GGA-PBEsol gives Fe1 Hf1 In1 Ir1 (F-43m) (+1.2% biaxial strain parallel to (110)) (remark: without LO-TO splitting) a highest zone-center phonon frequency of 215 cm⁻¹.
GGA-PBEsol gives ordered Mg0.5Zn0.5Hf0.5Ti0.5N2 (P2/m) (+2.4% biaxial strain parallel to (001)) (remark: without LO-TO splitting) a highest zone-center phonon frequency of 661 cm⁻¹.
HSE03 predicts that Ag1 Mg1 Sn2 Sr1 (I-4m2) (+3% uniaxial deformation along [001]) (remark: without LO-TO splitting) has a highest zone-center phonon frequency of 223 cm⁻¹.
GGA-PBEsol predicts that rock-salt BaO (+1% biaxial strain parallel to (110)) (remark: without LO-TO splitting) has a highest zone-center phonon frequency of 97 cm⁻¹. When unstrained BaO (Fm-3m) is measured, the highest zone-centre phonon is 146 cm⁻¹ (infrared TO mode).
r²SCAN gives Ru1 Y3 Zn2 (P4/mmm) (remark: without LO-TO splitting) a highest zone-center phonon frequency of 196 cm⁻¹.
HSE gives BaSr3Ni4Si4 (I4mm) (remark: without LO-TO splitting) a highest zone-center phonon frequency of 354 cm⁻¹.
MACE-MPA-0 (machine-learned potential) gives Al1 Cu1 Rh2 (P4/mmm) (remark: without LO-TO splitting) a highest zone-center phonon frequency of 282 cm⁻¹.
HSE gives LiNi2P2 (I4/mmm) (+4.5% biaxial strain in the (001) plane, other dimensions held) (remark: without LO-TO splitting) a highest zone-center phonon frequency of 415 cm⁻¹.
r²SCAN predicts that SrCo2In2 (I4/mmm) (remark: without LO-TO splitting) has a highest zone-center phonon frequency of 240 cm⁻¹.
DFT-LDA gives Cd1 Cu2 S1 Se3 Sn1 (Cm) (remark: without LO-TO splitting) a highest zone-center phonon frequency of 309 cm⁻¹.
HSE predicts that Ag2 F6 Zr1 (P-31m) (remark: without LO-TO splitting) has a highest zone-center phonon frequency of 581 cm⁻¹.
r²SCAN+D3(BJ)-ATM predicts that LaPO4 (I41/a) (on the lattice of LaAsO4) (remark: without LO-TO splitting) has a highest zone-center phonon frequency of 954 cm⁻¹. In experiments on unstrained LaPO4 (P21/c), the highest zone-centre phonon is 1092 cm⁻¹ (powder, 295 K, infrared absorption).
r²SCAN predicts that ordered Cd0.8Hg0.2S0.2Se0.8 (R3m) (remark: without LO-TO splitting) has a highest zone-center phonon frequency of 272 cm⁻¹.
r²SCAN gives B2 Ga1 In1 N5 Sc1 (Cm) (remark: without LO-TO splitting) a highest zone-center phonon frequency of 982 cm⁻¹.
PET-OMAD-S (machine-learned potential) predicts that C2 Zr3 (R-3c) (remark: without LO-TO splitting) has a highest zone-center phonon frequency of 560 cm⁻¹.
PET-OMAD-S (machine-learned potential) predicts that Ag1 Pd1 Sc2 (Fm-3m) (remark: without LO-TO splitting) has a highest zone-center phonon frequency of 234 cm⁻¹.
PBEsol+U predicts that Cu1 Li5 O4 (C2/m) (remark: without LO-TO splitting) has a highest zone-center phonon frequency of 654 cm⁻¹.
GGA-PBEsol predicts that CaMg3Zn (I4mm) (remark: without LO-TO splitting) has a highest zone-center phonon frequency of 263 cm⁻¹.
GGA-PBEsol gives Rb4ClBr3 (Pm-3m) (remark: without LO-TO splitting) a highest zone-center phonon frequency of 97 cm⁻¹.
MACE-MPA-0 (machine-learned potential) gives Hf1 N3 Sc2 (Immm) (remark: without LO-TO splitting) a highest zone-center phonon frequency of 546 cm⁻¹.
HISS+SOC predicts that ordered CsK0.5Rb0.5AuP (Pm) (remark: without LO-TO splitting) has a highest zone-center phonon frequency of 312 cm⁻¹.
SevenNet-l3i5 (machine-learned potential) predicts that La2 O6 Sr1 Ti1 (R-3) (remark: without LO-TO splitting) has a highest zone-center phonon frequency of 634 cm⁻¹.
PET-OMAD-S (machine-learned potential) predicts that AlB2-type MgB2 (P6/mmm) (-3% uniaxial strain along [11-20]) (remark: without LO-TO splitting) has a highest zone-center phonon frequency of 763 cm⁻¹.
MACE-MPA-0 (machine-learned potential) predicts that ordered CdS0.25Se0.75 (R3m) (remark: without LO-TO splitting) has a highest zone-center phonon frequency of 252 cm⁻¹.